compound	symmetry	system	functional	remark	average volume per atom [Å³/atom]	experiment
Ti₄CoCu₃	I4mm	+1.6% isotropic strain within the (001) plane	hybrid DFT (HSE06)	-	14	-
Mo₂CrTiN₄	P3̄m1	-	optB88-vdW	-	10	-
HfTiP	P6̄2m	under uniaxial strain of +0.5% in the [112̄0] direction	DFT (PBEsol)	-	16	-
YSc₄Ni₅	P4/mmm	-	DFT (r2SCAN)	-	16	-
Ti₄FeAu	P4/mmm	-	DFT (r2SCAN)	-	16	-
Li₆LaSc	P4/mmm	-	WC	-	22	-
Rh₄Zn₃Bi	I4/mmm	-	DFT (PBEsol)	-	14	-
HfZr₂Pt₂NiAl₃	Cm	-	DFT (r2SCAN)	-	17	-
P3-type NaVS₂	-	under uniaxial strain of +1% in the [112̄0] direction	SevenNet-0 (machine-learned potential)	not the ground state	18	unstrained NaVS2 (R3m): volume = 16.98 Å³/atom (diffraction)
Cs2RbAsF6	Fm-3m	-	PET-MAD-S 1.6 (machine-learned potential)	-	21	-
In2Al6As7Bi	P3m1	-	GFN1-xTB (tight binding)	-	24	-
Rb₂WBr₆	Fm3̄m	-	DFT (PBEsol)	-	31	volume = 32.06 Å³/atom (diffraction)
Sb2Sc2Se3Te3	R3m	-	r2SCAN+D3(BJ)	-	28	-
MgLa2PbO6	R-3	-	DFT (PBEsol)	-	13	-
Mo₄Co₃Ir	Pmm2	under an applied pressure of 4 GPa	DFT (PBEsol)	-	13	-
B₁₃C₂	R3̄m	-	PET-MAD-S 1.6 (machine-learned potential)	-	7	-
CGa₄Cl₆O	R3m	-	r2SCAN+D3(BJ)	-	25	-
TaCo₂Pd	Pmmn	-	PET-OMat-S (machine-learned potential)	-	13	-
CaPbSn₂Te₄	Imma	ordered, space group Imma, 62% unlike pairs	DFT (PBEsol)	-	32	-
Ni3Ag2Cu2	C2/m	-	hybrid DFT (HSE06)	doubtful: it relaxed to a cell whose proportions differ from the given one's by over 8%	14	-
W3Mo2	Fmmm	-1.5% uniaxial strain along [001]	DFT (r2SCAN)	-	16	-
VMoAlGe₃	Cm	-	r2SCAN+SOC	-	15	-
K₄Mg₂SnSi	Amm2	-	PBEsol+D3(BJ)	-	34	-
YCu₂AlGa	I4mm	under an applied pressure of 20 GPa	DFT (r2SCAN)	-	15	-
SrPdP₂O₆	R3	-	DFT (PBEsol)	-	16	-
CsNaMgPb	Ama2	under uniaxial strain of +0.75% in the [001] direction	PET-OMat-S (machine-learned potential)	-	42	-
BaZrTi₂O₇	C2	-	revTPSS	-	16	-
SnPbMg2Se2Te2	P3m1	-	DFT (PBEsol)	-	31	-
rhombohedral molybdenum disulfide	-	-	DFT (LDA)	-	17	volume = 17.68 Å³/atom (diffraction)
Y₃Co₂Sn₃	C2/m	-2.25% isotropic strain within the (001) plane	MACE-MPA-0 (machine-learned potential)	-	22	-
CuZrP₂	P4/nmm	under an applied pressure of 6 GPa	DFT (PBEsol)	-	14	-
C2H6N4S2	P21/c	-	r2SCAN+D3(BJ)	-	11	-